First-principles data

According to r²SCAN+rVV10, SnAs2S in No. 11 has a volume of 24.0 Å^3/atom. According to optB86b-vdW, PbHg2I6 in P1 has a volume of 41.1 Å^3/atom. According to r2SCAN, ZrZnGaAl in No. 47 has a volume of 16.6 Å^3/atom. According to r2SCAN, ScIr2B2 in No. 144 has a volume of 11.9 Å^3/atom. According to PBEsol, Li6HgBi in R-3m has a volume of 17.6 Å^3/atom. At the r2SCAN level, gamma-Cu3Sn in No. 225 shows a volume of 14.1 Å^3/atom. In experiments on Cu3Sn (Cmcm), the volume is 14.28 Å³/atom (293 K, diffraction). According to r2SCAN, IrTe2 in P-3m1 has a volume of 25.1 Å^3/atom. In experiments on IrTe2 (C2), the volume is 23.77 Å³/atom (100 K, diffraction). At the r²SCAN+rVV10 level, KNa2BP2 in C2/m shows a volume of 25.1 Å^3/atom. At the r2SCAN level, TiSiTe in No. 129 shows a volume of 20.9 Å^3/atom. At the r2SCAN level, VGeSb in No. 129 shows a volume of 17.3 Å^3/atom. At the r²SCAN+rVV10 level, SbSeBr (antimony selenide bromide) in No. 216 shows a volume of 31.2 Å^3/atom. According to r2SCAN, Na3RhSi in No. 129 has a volume of 25.9 Å^3/atom.